In the lab, Ge (Fd-3m) shows an electronic permittivity of 16 (square of refractive index). In the lab, Ge (amorphous) shows a refractive index of 4 (long-wavelength limit). Calculations on Ge-III with DFT (PBEsol) (remark: doubtful) yield a mean electronic relative permittivity of 34.87 and a long-wavelength refractive index (mean over directions) of 5.905. Calculations on zinc-blende BSb with DFT (PBE) (remark: doubtful) yield a mean electronic relative permittivity of 11.45 and a long-wavelength refractive index (mean over directions) of 3.384. Calculations on Be6TeS5 [Cm] with DFT (PBEsol) yield a mean electronic relative permittivity of 5.900 and a long-wavelength refractive index (mean over directions) of 2.429. Calculations on Br1 Cl4 I1 Li6 [Cmmm] with PBEsol+D3(BJ) yield a mean electronic relative permittivity of 3.414 and a long-wavelength refractive index (mean over directions) of 1.848. With DFT (PBE), we obtain for ordered Ba0.5Ca0.5SnO3 [Fm-3m] (remark: doubtful) a mean electronic relative permittivity of 4.657 and a long-wavelength refractive index (mean over directions) of 2.158. Calculations on Li4S3O [P3m1] with DFT (PBE) (remark: doubtful) yield a mean electronic relative permittivity of 5.164 and a long-wavelength refractive index (mean over directions) of 2.272. With DFT (PBEsol), we obtain for Ca1 Cd2 Mg2 O6 Zn1 [Cm] (remark: doubtful) a mean electronic relative permittivity of 4.273 and a long-wavelength refractive index (mean over directions) of 2.067. With DFT (PBEsol), we obtain for ordered Al0.75Ga0.25P0.5As0.5 [Pm] a mean electronic relative permittivity of 9.626 and a long-wavelength refractive index (mean over directions) of 3.103. Calculations on B4PN3 [P-43m] with DFT (PBEsol) yield a mean electronic relative permittivity of 6.175. Calculations on ordered InTe0.25Se0.25S0.5 [P3m1] with r2SCAN+D3(BJ)-ATM (remark: doubtful) yield a mean electronic relative permittivity of 7.235. With PBE+D4, we obtain for B3 BeS a mean electronic relative permittivity of 5.262, a long-wavelength refractive index (mean over directions) of 2.294 and a birefringence (extraordinary less ordinary index) of 0.000. Calculations on F6 In1 Sc1 [R-3] with DFT (r2SCAN) yield a mean electronic relative permittivity of 2.171, a long-wavelength refractive index (mean over directions) of 1.474 and a birefringence (extraordinary less ordinary index) of 0.011. With DFT (PBE), we obtain for N2 Si1 Zn1 [R3m] (remark: doubtful) a mean electronic relative permittivity of 6.302. Calculations on B3 N1 P2 [Cmc21] with DFT (PBE) yield a mean electronic relative permittivity of 8.448 and a long-wavelength refractive index (mean over directions) of 2.907. Measurements on YAlO3 (Pnma) find a size of the birefringence of 0.017 (single crystal, at 589 nm). Measurements on YAlO3 (orthorhombic distorted perovskite (Pbnm), Pnma) find an electronic permittivity of 3.677 (single crystal, along a, 300 K, spectroscopic ellipsometry). Measurements on YAlO3 (orthorhombic, Pnma) find a refractive index of 1.938 (single crystal, at 589 nm, birefringent). With DFT (PBEsol), we obtain for YAlO3 [R-3] a mean electronic relative permittivity of 4.005, a long-wavelength refractive index (mean over directions) of 2.001 and a birefringence (extraordinary less ordinary index) of -0.041. Measurements on NaBr (Fm-3m) find an electronic permittivity of 2.6 and a refractive index of 1.6412 (at 589.3 nm). With DFT (PBE), we obtain for rock-salt NaBr a mean electronic relative permittivity of 2.835, a long-wavelength refractive index (mean over directions) of 1.684 and a birefringence (extraordinary less ordinary index) of 0.000. Calculations on KAuO2 [P21/c] with DFT (PBEsol) (remark: doubtful) yield a mean electronic relative permittivity of 5.417 and a long-wavelength refractive index (mean over directions) of 2.327. Calculations on ordered CaBe2As1.5P0.5 [Cm] with DFT (PBE) (remark: doubtful) yield a mean electronic relative permittivity of 10.19 and a long-wavelength refractive index (mean over directions) of 3.192. With PBE+U, we obtain for Ge1 O4 Ti1 [Cmmm] a mean electronic relative permittivity of 5.671 and a long-wavelength refractive index (mean over directions) of 2.381. Calculations on ordered Zn2Sn0.5Si0.5O4 [F-43m] with DFT (r2SCAN) yield a mean electronic relative permittivity of 4.087, a long-wavelength refractive index (mean over directions) of 2.022 and a birefringence (extraordinary less ordinary index) of 0.000. With DFT (PBEsol), we obtain for ordered Na0.25Li0.75F [Pm-3m] a mean electronic relative permittivity of 2.023, a long-wavelength refractive index (mean over directions) of 1.422 and a birefringence (extraordinary less ordinary index) of 0.000. Calculations on ordered CaTe0.75Se0.25 [Pm-3m] with DFT (PBEsol) yield a mean electronic relative permittivity of 6.647, a long-wavelength refractive index (mean over directions) of 2.578 and a birefringence (extraordinary less ordinary index) of 0.000. Calculations on Cu2AlGaS4 [I-4] with DFT (r2SCAN) yield a mean electronic relative permittivity of 6.650 and a long-wavelength refractive index (mean over directions) of 2.579. Calculations on Zn4TeSe3 [P-43m] with PBE+U (remark: doubtful) yield a mean electronic relative permittivity of 7.626. Measurements on CuAlS2 (I-42d) find a refractive index of 2.4 (chalcopyrite). Calculations on chalcopyrite CuAlS2 [I-42d] with DFT (r2SCAN) yield a mean electronic relative permittivity of 5.999 and a long-wavelength refractive index (mean over directions) of 2.449. Experimentally, PbTiO3 (P4mm) has an electronic permittivity of 7 (300 K) and a refractive index of 2.668 (ceramic, at 633 nm, 300 K, ellipsometry). Calculations on tetragonal PbTiO3 with DFT (PBE) yield a mean electronic relative permittivity of 6.151 and a long-wavelength refractive index (mean over directions) of 2.480. With DFT (PBEsol), we obtain for Au1 O4 Re1 [I41/a] (remark: doubtful) a mean electronic relative permittivity of 7.805 and a long-wavelength refractive index (mean over directions) of 2.794. In the lab, AlN (F-43m) shows an electronic permittivity of 4.2 (zinc blende). With DFT (PBE), we obtain for AlN [F-43m] a mean electronic relative permittivity of 4.618. As measured, BaS (Fm-3m) has an electronic permittivity of 4.5 (rock-salt) and a refractive index of 2.15 (at 589 nm). With DFT (PBE), we obtain for rock-salt BaS [Fm-3m] a mean electronic relative permittivity of 4.808, a long-wavelength refractive index (mean over directions) of 2.193 and a birefringence (extraordinary less ordinary index) of 0.000. Calculations on ordered Ge1.5Sn0.5SiN4 [Pm] with DFT (PBEsol) yield a mean electronic relative permittivity of 5.083. With DFT (PBEsol), we obtain for H4 Na2 Pt1 [I4/mmm] a mean electronic relative permittivity of 3.571, a long-wavelength refractive index (mean over directions) of 1.890 and a birefringence (extraordinary less ordinary index) of -0.043. With DFT (PBEsol), we obtain for As1 Li3 O4 [Pmn21] a mean electronic relative permittivity of 2.848 and a long-wavelength refractive index (mean over directions) of 1.688.